First-principles data

| formula | symmetry | case | theory | result | experimental value |
|---|---|---|---|---|---|
| NbCd3 | Pm-3m | - | r²SCAN | ρ 9.145 g/cm3; mean nearest-neighbor separation 3.023 angstrom; a-axis lattice constant 4.275 angstrom; average distance between Cd and its 12 nearest neighbours 3.023 angstrom | a = 4.215 Å (diffraction) |
| V2RuPt | Pmmm | 4/4 superlattice | r²SCAN | ρ 11.98 g/cm3; mean nearest-neighbor separation 2.653 angstrom; a-axis lattice constant 2.721 angstrom; unit-cell edge length b 3.724 angstrom; c-axis lattice parameter 21.78 angstrom; average distance between Pt and its 12 nearest neighbours 2.706 angstrom | - |
| Mg3ZnSe2S2 | Cmm2 | 1 + 1 superlattice | HSE06 | ρ 3.165 g/cm3; mean nearest-neighbor separation 2.438 angstrom; a-axis lattice constant 8.103 angstrom; unit-cell edge length b 8.136 angstrom; c-axis lattice parameter 5.736 angstrom; average distance between S and its 4 nearest neighbours 2.444 angstrom | - |
| IrGe | P63/mmc | - | r²SCAN | ρ 13.57 g/cm3; mean nearest-neighbor separation 2.535 angstrom; a-axis lattice constant 3.689 angstrom; c-axis lattice parameter 5.499 angstrom; average distance between Ge and its 6 nearest neighbours 2.535 angstrom | - |